At the WC level, Mo2InGaO8 (space group Imm2) shows a total magnetic moment per atom of 0.15 μB/atom.
According to r2SCAN, VNbO4 (space group P-42_1m) has an a of 4.679 Å, a cell length c of 6.036 Å, a volumetric mass density of 5.223 g/cm^3, a nearest-neighbor distance averaged over all atoms of 1.962 Å and a smallest separation between any vanadium atom and another atom of 1.968 Å.
At the r2SCAN level, Mn2P2O7 (space group C2/m) (lattice parameters set to Co2P2O7 values) shows a largest on-site spin moment of 4.561 μ_B.
At the r2SCAN+SOC level, Hf5TaAg2 (space group P-4m2) shows a density of states N(E) averaged over approximately EF ± 0.2 eV of 0.873 states/eV per atom.
According to HSE06, Li2Ge2Te3 (space group C2/m) has an optical absorption threshold at 10 per micron of 1.545 eV, a reflectivity R(λ = 589 nm) of 50.07 %, a refractive index at 589 nm of 4.569, an optical constant k at λ = 589 nm of 2.364, a refractive index at 193 nm of 1.356 and an optical constant k at λ = 193 nm of 1.947.
According to HSE06, Ti2Pt2InSb (space group I-42d) has a calculated band gap of 1.31 eV.
According to r2SCAN, Hg2Zn6S7Se (space group P3m1) has a calculated band gap of 1.19 eV.
According to HISS, Cu2Cr3TaS8 (space group R-3m) (120° magnetically ordered state) (remark: doubtful) has a calculated band gap of 0.49 eV.
According to PET-MAD-S 1.6 (machine-learned potential), MgIrLi2 (space group P4/mmm) has a formation energy of -0.09 eV atom⁻¹.
According to SOGGA, Lu2SbO2 (space group I4/mmm) has an average volume per atom of 17.9 Å³/atom.
According to SevenNet-0 (machine-learned potential), CeIrGe3 (space group I4mm) has an average volume per atom of 19.8 Å³/atom.
According to vdW-DF3-opt1, CdSc2HfO6 (space group P-6m2) has a density of states N(E) averaged over approximately EF ± 0.2 eV of 0.105 states/eV per atom.
At the SevenNet-0 (machine-learned potential) level, IrNi5 (space group Cmmm) shows a K0 of 241 GPa.
At the r2SCAN+rVV10 level, Sc5HfAg4 (space group P4/mmm) shows an average volume per atom of 20.3 Å³/atom.
At the vdW-DF2 level, PdInSb4 (space group P4/mmm) (on the lattice of PdAgSb4) shows a calculated band gap of 0.00 eV.
According to r2SCAN, ZrTaTi2V2Ru2 (space group P-4m2) has a formation energy of -0.35 eV atom⁻¹.
According to optB88-vdW, In5SbTe9 (space group P31m) has a density of states N(E) averaged over approximately EF ± 0.4 eV of 0.364 states/eV per atom.
At the HSE06 level, CsGeN (space group P4/nmm) (remark: doubtful: the cells may differ in a second way, such as a distortion that only some of them made, so their differences needn't come from the stated change) shows an average electron effective mass of 2.41 m₀.
According to HSE06, V4Co5Sb5 (space group I-4) (+2% biaxial strain in the (100) plane, other dimensions held) (remark: doubtful: the step to a band edge, which was taken from another method's bands, may not hold here) has a calculated band gap of 1.34 eV.
According to evGW0@r2SCAN, B2SbAs (space group Cm) has a calculated Eg^dir of 1.296 eV.
According to MS2, NiPt (space group Amm2) (+1% uniaxial strain parallel to [001]) has a density of states N(E) averaged over approximately EF ± 0.2 eV of 0.596 states/eV per atom, a near-EF spin polarization of -39.81 % and a largest on-site spin moment of 1.116 μ_B. As measured, unstrained Ni0.5Pt0.5 (alloy, Fm-3m) has an ordered moment of 0.28 μB (for Ni, magnetic diffuse neutron scattering).
According to HSE06, BaPbNCl (space group Pmm2) (at 3 GPa) has a calculated band gap of 0.00 eV.
According to r2SCAN, Mo2NbSnS8 (space group Amm2) (-0.8% uniaxial strain parallel to [001]) has a density of states N(E) averaged over approximately EF ± 0.4 eV of 0.369 states/eV per atom.
According to r2SCAN, Ba2Sc2O5 (space group C2/m) has an a of 11.77 Å, a b lattice parameter of 4.232 Å, a volumetric mass density of 4.944 g/cm^3, a nearest-neighbor distance averaged over all atoms of 2.135 Å and a β angle of the conventional unit cell of 107.7 degrees.